Calculated properties

crystal, symmetry, case, functional, remark, result, measured
Ti2HfCN2, "Imm2, no. 44", -, PBEsol, -, density of states within about 0.2 eV of the Fermi level 0.358 states/eV per atom, -
Si3Ge2Sn, "Imm2, no. 44", "(100) surface, d_slab = 6.1 Å, hydrogen termination", PET-OMAD-S (machine-learned potential), -, surface energy relative to the bulk and H2 molecules 0.228 J/m², -
LiCa3MgB3N6, R-3m, "C substituting for N, 1 in 12", r2SCAN, -, calculated widest gap near the Fermi level 1.550 eV; calculated gap between filled and empty levels 0.480 eV, -
CaNi2P2, "I4/mmm, no. 139", "neutral Ca vacancy (VCa), 25-atom host supercell, chemical potentials taken from the elemental phases", PBEsol, -, defect formation energy 3.43 eV, -
epsilon-Fe3N, -, "S dopant on a N site (SN), 1 out of 6", r2SCAN, -, density of states within about 0.4 eV of the Fermi level 0.542 states/eV per atom; spin polarisation near the Fermi level -31.67 %; net spin moment of the cell 48.35 μB; largest spin moment on one atom 2.957 μB, -
GaAl3PSb3, "Cm, no. 8", -, PBEsol, -, energy of formation -0.17 eV/atom, -
TiAg, "P4/nmm, no. 129", "(100) surface, film thickness 8.5 Å", SevenNet-0 (machine-learned potential), -, surface energy 1.42 J/m2, -
In2SeS, "R3m, no. 160", "2D sheet, 2 monolayers", PBE+D3(BJ), -, cleavage energy 0.31 J/m2, -
Li2AuP, "P-3m1, no. 164", "neutral Au vacancy (VAu), +1.2% biaxial strain in the (0001) plane of the ordered structure, 72-atom supercell", RPBE+D3, -, density of states within about 0.4 eV of the Fermi level 0.084 states/eV per atom, -
Ni, -, -, PBE, -, net moment 0.63 μB/atom, "saturation moment per atom 0.606 μB (fcc, 0 K)"
TaMo3S8, "P-6m2, no. 187", "N dopant on a S site (NS) (site 4 of 4), doped with 12.5% nitrogen", r2SCAN, -, density of states within about 0.4 eV of the Fermi level 0.064 states/eV per atom, -
Sc3InN4, R-3m, "(11-20) surface, 6.4 Å film", r2SCAN, -, ionization energy 4.09 eV, -
YSc3In3N7, "R3m, no. 160", -, PBE, doubtful: it includes the strain energy of another functional's geometry, energy of formation -0.94 eV/atom, -
A15 Nb3Ge, -, -, WC, doubtful, density of states within about 0.4 eV of the Fermi level 1.033 states/eV per atom, -
VO2, -, "thin (100)-oriented layer, roughly 9 Å in thickness, outermost O sites occupied by Se", LDA, -, density of states within about 0.2 eV of the Fermi level 0.497 states/eV per atom; spin polarisation near the Fermi level 68.16 %; largest spin moment on one atom 0.999 μB, -
MnCoSb4, "P2/m, no. 10", -, PBEsol, -, lowest optical phonon at the zone centre (negative if imaginary) 87.96 cm⁻¹, -
SnC, P63mc, "(10-10) surface, 12.3 Å film, hydrogen-capped", HSEsol, -, ionization energy 5.00 eV, -
Zr4CrN5, Immm, "(010) surface, 9.0 Å film", HSE06, -, largest spin moment on one atom 2.984 μB, -
CdGeI4, Pm, "sheet, 1 layer", HSE06@PBE, -, calculated band gap 2.68 eV, -
WRuO4, P-421m, "(001) surface, 11.3 Å film", PBEsol, -, electron affinity 5.14 eV, -
AgCrSe2, R3m, "Cu substituting for Ag, 1 in 7", PBEsol, -, calculated widest gap near the Fermi level 0.250 eV; calculated gap between filled and empty levels 0.250 eV, "undoped AgCrSe2 (ordered layered phase, R3m): band gap 0.5 eV (single crystal, optical conductivity from reflectivity)"
Ge, "P63/mmc, no. 194", "(0001) surface, film thickness 5.0 Å", PBEsol, -, mean distance to the nearest neighbour 2.815 Å; distance between the film's outermost nuclei 2.240 Å; shortest distance between two atoms 2.815 Å, -
Ti5CoIn2N2, "I4/mmm, no. 139", -, SevenNet-l3i5 (machine-learned potential), not the ground state, bulk modulus 140 GPa, -
Hg2Mg3S2Te3, "Cm, no. 8", -, WC, -, calculated band gap 0.00 eV, -
WMoSi4, "P2, no. 3", "neutral W vacancy (VW) (site 2 of 3), 36-atom host supercell, chemical potentials taken from the elemental phases", PBE, -, defect formation energy 2.24 eV, -
GaAlAs2, Pmc21, "neutral Al vacancy, 32-atom cell", PBE+D3(BJ), doubtful, net spin moment of the cell 0.119 μB; largest spin moment on one atom 0.044 μB, -
TiNb3Co8, P-4m2, -, PBE, -, density of states within about 0.4 eV of the Fermi level 1.463 states/eV per atom, -
Zn2SeTe, "R3m, no. 160", "(11-20) surface, film thickness 4.2 Å", LDA, -, ionization energy 5.62 eV, -
HfZrSi2O8, "I-4, no. 82", "In dopant on a Si site (InSi) (site 1 of 2), 1 out of 4", PBE, -, lattice constant a 4.896 Å; lattice constant c 10.61 Å; mean distance from the doped site to its 4 nearest neighbours 2.033 Å; change in volume per atom 6.260 %, -
LiNiP, P4/nmm, "(100) surface, 9.3 Å film", PET-OMat-S (machine-learned potential), -, surface energy 0.89 J/m2, -
stishovite (SiO2), -, -, PBE, -, lattice constant a 4.238 Å; lattice constant c 2.691 Å; density 4.128 g/cm³; mean distance to the nearest neighbour 1.774 Å; shortest distance between two atoms 1.774 Å, "a = 4.179, c = 2.665 Å (powder), density 4.29 g/cm³ (stishovite, from X-ray cell)"
matlockite-type BaFCl, "P4/nmm, no. 129", -, r2SCAN, -, volume 23.3 Å³/atom, volume 23.25 Å³/atom (diffraction)